DFT results

Within PET-OMat-S (machine-learned potential), tetragonal Al8CoCuRu2 (space group P4/mmm) is found to have a volume per atom of 16.4 Å³ per atom. Within DFT (PBE), 4H diamond (C) (space group P63/mmc) is found to have a volume per atom of 5.7 Å³ per atom. As measured, C (Fd-3m) has a volume of 5.67 Å³/atom (diffraction).